Calculated properties

HSE06+BSE run on Al2S2Se (I41md) finished: refractive index at λ = 589 nm from the Bethe–Salpeter equation = 2.346
PET-OMAD-S (machine-learned potential) run on As2 In5 Sb3 (R3m), +0.75% (11-20) biaxial strain finished: volume = 32.3 Å3/atom
DFT (r2SCAN) run on Ge1 Si1 Ta2 V2 (P4mm) finished: c-axis resistivity scaling figure of merit (ρ0λ) = 13.78 10⁻¹⁶ Ω m²
DFT (r2SCAN) run on bcc chromium finished: volume = 11.2 Å3/atom; vs observed: volume = 11.99 Å³/atom (diffraction)